Computed values

Calculations on delafossite CuGaO2 (R-3m) with PBEsol, at 300 K with vibrations yield an atomic volume at 300 K with phonon contributions (PBEsol) of 11.02 Å³ per atom. In the lab, it shows a volume of 11.32 Å³/atom (diffraction).